First-principles data

Calculations on NbInO$_{2}$ [R-3m] with PBEsol+DMFT yield a calculated band-gap energy of 0.00 eV. With DFT-PBEsol, we obtain for Ga [Cmcm] (external pressure of 12 GPa) a volume per atom of 15.8 Å³ per atom. As measured, Ga (Cmcm) at ambient pressure has a volume of 18.68 Å³/atom (257 K, diffraction). Calculations on Si$_{4}$GeC$_{3}$ [P-43m] with DFT-PBEsol yield a volume per atom of 12.6 Å³ per atom. Calculations on Ba2AgN [R3m, rhombohedral] with r2SCAN-L yield a m$_{h}$* (harmonic average over directions) of 0.821 m0.